DFT results

r2SCAN meta-GGA predicts that Sr2InRuO6 in C2/m has a cell volume per atom of 13.0 A^3/atom.

r2SCAN meta-GGA gives ditantalum boride (Ta$_2$B) in I4/m, tetragonal a cell volume per atom of 13.6 A^3/atom. When Ta2B (I4/mcm) is measured, the volume is 13.56 Å³/atom (diffraction).